[DFT (r2SCAN)] BaCa2N2(01-11) (space group P-3m1, no. 164): ionization energy = 2.07 eV
[DFT (r2SCAN)] Lu5Pd2Au (space group P4/ncc, no. 130): net magnetization = 0.00 μB per atom
[r2SCAN+rVV10] CuCdSCl (space group Pmmn, no. 59): enthalpy of formation = -0.71 eV per atom
[r2SCAN+U] Mg4MnO5 (space group I4/m, no. 87), interstitial H: single-atom hydrogen binding energy in the host = -3.17 eV, ΔV on adding one H atom = 3.9 Å3, total magnetic moment of the cell with one extra H atom relative to the pristine cell = 1 μ_B
[DFT (r2SCAN)] HfTi4N4(310) (space group I4/m, no. 87): surface energy per unit area = 1.61 J/m^2
[r2SCAN+rVV10] Hf4Te3 (space group I4/mmm, no. 139): mean atomic volume = 23.4 Å³ per atom
[DFT (r2SCAN)] HfPt6Sn (space group P4/mmm, no. 123): B0 = 232 GPa
[DFT (r2SCAN)] Na15Al17Se32 (space group P1, no. 1): volumetric mass density = 3.35 g cm⁻³, E_hull (compound itself excluded from the hull) = 27 meV atom⁻¹, cohesive energy Ec = 3.65 eV per atom
[r2SCAN+rVV10] Ba4Zn6As6O (space group P-4m2, no. 115): net magnetization = 0.00 μB per atom
[DFT (r2SCAN)] L21 Pd2HfAl(111): surface energy per unit area = 1.73 J/m^2
[vdW-DF-cx] Ga(TeO3)(OH) (space group P2_1/m, no. 11): volumetric mass density = 5.39 g cm⁻³, E_hull (compound itself excluded from the hull) = 33 meV atom⁻¹
[DFT (r2SCAN)] KWO3 (space group Pm-3m), (110) surface: surface energy per unit area = 1.41 J/m^2
[DFT (r2SCAN)] V2Mo2O11 (space group C2/m, no. 12): net magnetization = 0.00 μB per atom
[r2SCAN+rVV10] BaHgTe2 (space group Pca21), (210) surface: surface energy per unit area = 0.43 J/m^2
[the study of doping limits (r2SCAN, against HSE06's band edges)] ordered Mg0.4Zn0.6Te0.2S0.8 (space group R3m, no. 160): p-type doping limit relative to the valence band maximum = -1.07 eV, n-type pinning energy below the CBM = -0.03 eV
[DFT-PBEsol] Co3CuGe4 (space group Pm): B0 = 158 GPa
[r2SCAN+rVV10] BaMgI4 (space group I41/a): theoretical band gap = 3.95 eV
[DFT (r2SCAN)] chalcopyrite InGaP2 (space group I-42d): r2SCAN-calculated ε_inf = 9.60
[DFT (LDA)] fergusonite YNbO4 (space group C2/c), (010) surface: ionization energy = 7.78 eV
[r2SCAN+U] B-type neodymium sesquioxide (space group C2/m, no. 12): mean atomic volume = 15.8 Å³ per atom; vs experiment: Nd2O3 (P321): volume 15.35 Å³/atom (diffraction)
[DFT (r2SCAN)] Sr4Ru2O9 (space group P321, no. 150), neutral Ru vacancy, Ru-rich: energy of formation = 6.77 eV
[DFT (r2SCAN)] MnPtAu (space group Imm2, no. 44): mean atomic volume = 15.8 Å³ per atom
[r2SCAN+U+rVV10] Cs2Ti2O5 (cesium dititanate) (space group C2/m, no. 12), (001) face: surface energy per unit area = 0.37 J/m^2
[DFT (r2SCAN)] Hf9ZrInGa3C6Sb (space group P3m1): shear modulus = 96 GPa, Young's modulus = 235 GPa